GGA-PBEsol run on chalcopyrite GaAgSe2 (I-42d) finished: elastic stiffness c33 = 71.31 GPa, elastic stiffness c44 = 23.55 GPa, Hill-averaged Poisson ratio = 0.361, polycrystalline longitudinal elastic wave velocity vl = 3.864 km/s, transverse acoustic velocity vT in polycrystalline form = 1.804 km/s, ΘD (elastic) = 208.8 K [experiment: C33 70.7 GPa (inelastic neutron scattering), C44 21.2 GPa (inelastic neutron scattering), Debye temperature 156 K (chalcopyrite)]
GGA-PBEsol run on FeRuBi2O6 (R3), (0001)-plane biaxial strain: -1.5%, cell clamped out of plane (remark: doubtful) finished: DOS near EF (about ±0.2 eV) = 0.658 states/eV per atom, electron spin polarization in an energy window around EF = 20.03 %
PBEsol+D3(BJ) run on GaIn2As3 (P63mc), +1% biaxial strain parallel to (0001) finished: atomic volume = 26.0 Å^3/atom
PBE+D3(BJ) run on TiVCl6 (P-31m), -0.8% uniaxial strain along [0001] finished: atomic volume = 23.3 Å^3/atom
MACE-MPA-0 (machine-learned potential) run on wurtzite InN (P63mc) finished: GH = 52.08 GPa, E_Hill = 135.4 GPa, elastic stiffness c11 = 189.4 GPa, elastic stiffness c12 = 87.87 GPa, elastic stiffness c13 = 69.50 GPa, elastic stiffness c33 = 183.3 GPa [experiment: C12 104 GPa (wurtzite, 300 K); InN (P63mc): C11 225 GPa (film, grazing-incidence inelastic x-ray scattering), C13 108 GPa (film, grazing-incidence inelastic x-ray scattering), C33 265 GPa (film, grazing-incidence inelastic x-ray scattering)]
GGA-PBE run on SnMnCs2Te4 (Fddd) finished: magnetic moment = 0.62 μB per atom
GFN1-xTB (tight binding) run on TiO2 (P3221), -1.6% biaxial strain in the (0001) plane finished: energy difference ΔE with respect to the unstrained lattice = 1.647 meV/atom, average in-plane stress (tensile positive) = -0.969 GPa
DFT-LDA run on MoW2NbS8 (P-6m2) (remark: doubtful) finished: DOS near EF (about ±0.4 eV) = 0.183 states/eV per atom
GGA-PBE run on In4TeSe2S (Fmm2), -1% biaxial strain parallel to (001) finished: atomic volume = 29.7 Å^3/atom
r²SCAN+D3(BJ) run on γ-Si3N4, -1.6% biaxial strain parallel to (110) finished: electron effective mass = 0.39 m_0 [experiment: Si3N4 (amorphous): electron mass 0.5 m_e (film, approximate value)]
GGA-PBE run on Al3BP4 (P-43m) (remark: without LO-TO splitting) finished: top zone-centre optical mode = 563 cm-1
PET-OMAD-S (machine-learned potential) run on SnTi2WS8 (C2/m) finished: E_form = -0.90 eV atom⁻¹
GGA-PBE run on NbW2TiSi4 (Pmm2), +1.6% [100] uniaxial strain finished: atomic volume = 15.4 Å^3/atom
GFN1-xTB (tight binding) run on Al2PAs (R3m) finished: incompressibility = 69 GPa
MACE-MPA-0 (machine-learned potential) run on OsZr (Pm-3m) finished: incompressibility = 235 GPa
HSE06@PBE run on AlB3N3P (P3m1) finished: calculated smallest direct gap = 2.553 eV
GGA-PBEsol run on GeSi2 (P3m1) finished: ΘD (elastic) = 497.1 K
DFT-LDA run on PbSi7C8 (P3m1), +0.75% [0001] uniaxial strain finished: strain averaged over the two transverse directions = -0.082 %
r²SCAN run on SnSi3CGe3 (R3m) finished: lattice parameter a = 7.580 Å, length of lattice vector c = 9.442 Å, crystal density = 4.590 g/cm^3, mean nearest-neighbour (NN) spacing = 2.189 Å
GGA-PBEsol run on Sn2Si (P3m1) finished: atomic volume = 29.4 Å^3/atom
PBE+D3(BJ) run on TiSn3S4Se4 (P3m1), +1% uniaxial strain along [0001] finished: strain averaged over the two transverse directions = -0.086 %
r²SCAN run on B20 CoSi (P213), pressure: 6 GPa finished: atomic volume = 10.3 Å^3/atom
GGA-PBE run on CuAg2Co3 (P3m1) finished: DOS near EF (about ±0.4 eV) = 0.817 states/eV per atom, electron spin polarization in an energy window around EF = -59.73 %, maximum atom-resolved spin moment = 1.737 μ_B
RPBE run on Zn2Cd2S3Se (P3m1) finished: GH = 17.98 GPa, E_Hill = 48.14 GPa, elastic stiffness c11 = 73.79 GPa, elastic stiffness c12 = 35.31 GPa, elastic stiffness c13 = 33.46 GPa
LAK run on GeSi8C (Imm2), +2.25% shear strain between [010] and [100] (remark: doubtful: the gap is so narrow that the bands may be crossed or inverted) finished: calculated energy band gap = 0.14 eV
GGA-PBEsol run on GaAuScLu (F-43m) finished: E_form = -0.70 eV atom⁻¹
GGA-PBE run on TiBaO3 (P4mm), lattice parameters set to PbTiO3 values (remark: without LO-TO splitting) finished: top zone-centre optical mode = 689 cm-1 [experiment: unstrained TiBaO3 (tetragonal perovskite, P4mm): highest zone-centre phonon 520 cm⁻¹ (powder, 300 K, Raman spectroscopy)]
r²SCAN run on AlGa2In3As6 (Cm) finished: atomic volume = 25.5 Å^3/atom
r²SCAN+D4 run on Ag3Rb5 (P3m1) (remark: doubtful: it includes the strain energy of another functional's geometry) finished: E_form = 0.19 eV atom⁻¹
GGA-PBE run on Au2NaCs (P4/mmm) (remark: without LO-TO splitting) finished: top zone-centre optical mode = 144 cm-1
MS2 run on CuTa3 (Pm-3m) finished: DOS near EF (about ±0.2 eV) = 1.125 states/eV per atom, mean Fermi speed = 3.695 10⁵ m/s
DFT-LDA run on IrPd3 (C2/c) finished: calculated energy band gap = 0.00 eV